Formula & Space group & Case & Method & Volume [Å^3/atom] & expt. \\
\hline
In2NP & P-3m1 & - & vdW-DF-cx & 17 & - \\
Sb4Ga3BN8 & Pm & - & PET-OMat-S (machine-learned potential) & 17 & - \\
KLaZr2O6 & P4/mmm & - & MACE-MPA-0 (machine-learned potential) & 15 & - \\
Ni4GeSi3 & Pm & +2% biaxial strain in the (001) plane & DFT (PBE) & 13 & - \\
body-centered cubic rubidium & - & - & PBE+D4 & 87 & volume = 87.10 Å³/atom (5 K, diffraction) \\
delta-titanium hydride & Fm-3m & - & DFT (PBEsol) & 7 & volume = 7.25 Å³/atom (diffraction) \\
LaNiCoGe2 & I-4m2 & - & PET-OMat-S (machine-learned potential) & 17 & - \\
Be3ZnO3Se & Pm & +0.75% uniaxial strain along [100] & SevenNet-0+D3(BJ) (machine-learned potential) & 11 & - \\